First-principles data

K2CN2 (space group C2/m, #12) was studied in DFT (PBEsol), where its heat of formation equals -0.53 eV atom⁻¹.

PbHgSe2 (space group I-42d) was studied in HSE06 hybrid DFT, where its heat of formation equals -0.33 eV atom⁻¹.

Within DFT (PBEsol), Lu2SSe2 (space group Immm, #71) (-2% uniaxial strain along [001]) is found to have an electron effective mass m* of 0.31 m_e.

Within DFT (PBEsol), TiGaCl6 (space group R-3) is found to have a heat of formation of -1.33 eV atom⁻¹.

PrSeCl (space group P4/nmm, #129) was studied in SevenNet-0 (machine-learned potential), where its C44 equals 16.34 GPa, its Poisson's ratio (Hill) equals 0.348, its speed of sound (longitudinal, polycrystalline) equals 3.994 km/s, its polycrystalline shear wave velocity equals 1.927 km/s and its Debye temperature from elastic wave velocities equals 220.5 K.

Within DFT-LDA, BeCuSe2 (space group I-42d, #122) (remark: doubtful: it includes the strain energy of another functional's geometry) is found to have a heat of formation of -0.39 eV atom⁻¹.

Within PET-OMat-S (machine-learned potential), Cu2Y2Te (space group P-6m2, #187) (remark: without LO-TO splitting) is found to have a highest phonon wavenumber at q = 0 (without LO–TO splitting) of 226 cm^-1.

Ta4B3P (space group R-3m, #166) was studied in HSE06 hybrid DFT, where its volume per atom equals 13.0 Å^3/atom.

Within vdW-DF, Mg2HgS3 (space group P3m1, #156) is found to have a heat of formation of -1.33 eV atom⁻¹.

Within HSE06 hybrid DFT, tetragonal Ti3Bi4O12 (at 5 GPa) (remark: doubtful: the result may have an error that comes from the set-up or the analysis) is found to have an onset energy of strong light absorption (abs. coeff. 10/μm) of 4.752 eV, a reflectivity R(λ = 589 nm) of 18.83 %, a RI at 589 nm of 2.533, a RI at 193 nm of 3.030 and a k (193 nm) of 1.927. Experiment gives Ti3Bi4O12 (phase not stated) at ambient pressure a refractive index of 2.59 (single crystal).

Ni2PtRuGe2 (space group P4mm, #99) was studied in r2SCAN meta-GGA, where its heat of formation equals -0.26 eV atom⁻¹.

C2N2Se3 (space group Pnma) was studied in HSE06+D3(BJ) (remark: without LO-TO splitting), where its highest phonon wavenumber at q = 0 (without LO–TO splitting) equals 2251 cm^-1. Experiment gives C2N2Se3 (Pnma) a highest zone-centre phonon of 2130 cm⁻¹ (powder, ATR FT-IR).

Within MACE-MPA-0 (machine-learned potential), Cr4WTa5 (space group P4/mmm, #123) is found to have a volume per atom of 15.4 Å^3/atom.

Within PET-MAD-S 1.6 (machine-learned potential), Ti3ZnIn2 (space group P4/mmm) is found to have a heat of formation of -0.22 eV atom⁻¹.

Within DFT (PBEsol), CoHfLiGe (space group F-43m, #216) is found to have a C44 of 106.0 GPa, a Poisson's ratio (Hill) of 0.250, a speed of sound (longitudinal, polycrystalline) of 5.175 km/s, a polycrystalline shear wave velocity of 2.988 km/s and a Debye temperature from elastic wave velocities of 418.9 K.

MgZrAg (space group P4/nmm) was studied in HISS, where its computed electronic band gap equals 0.00 eV.

Within r2SCAN meta-GGA, CdPb2SSe2 (space group I4mm, #107) (-1.6% biaxial strain in the (001) plane) is found to have an a-axis lattice constant of 4.179 Å, a lattice constant c of 17.81 Å, a mass density of 7.654 g/cm³, a mean NN distance of 2.823 Å, a distance from lead to the closest atom in its first coordination shell of 2.908 Å and a first-shell Pb bond distance (max.) of 3.270 Å.

SnCd4Te5 (space group Imm2, #44) was studied in DFT (PBEsol), where its electron effective mass m* equals 0.49 m_e.

NiPtSi2 (space group Pm, #6) was studied in AM05, where its density of electronic states g(E) within roughly 0.4 eV on either side of the Fermi level equals 0.291 states/eV per atom.

AlGa2NAs2 (space group P3m1, #156) was studied in DFT (PBEsol), where its heat of formation equals -0.18 eV atom⁻¹.

Al4Pd2Mn (space group R-3m, #166) (spins alternating (0001) planes) was studied in HISS, where its computed electronic band gap equals 0.00 eV.

Within PET-OMat-S (machine-learned potential), B2Al4N5As (space group P3m1, #156) is found to have a K0 of 79 GPa.

CrRu2Rh6 (space group C2/m) (-1.2% biaxial strain in the (001) plane) was studied in MS-PBEl, where its density of electronic states g(E) within roughly 0.2 eV on either side of the Fermi level equals 1.033 states/eV per atom.

Within revTPSS, Sr2IrNi (space group R3m) is found to have a density of electronic states g(E) within roughly 0.2 eV on either side of the Fermi level of 1.333 states/eV per atom and a ⟨vF⟩ of 2.130 10⁵ m/s.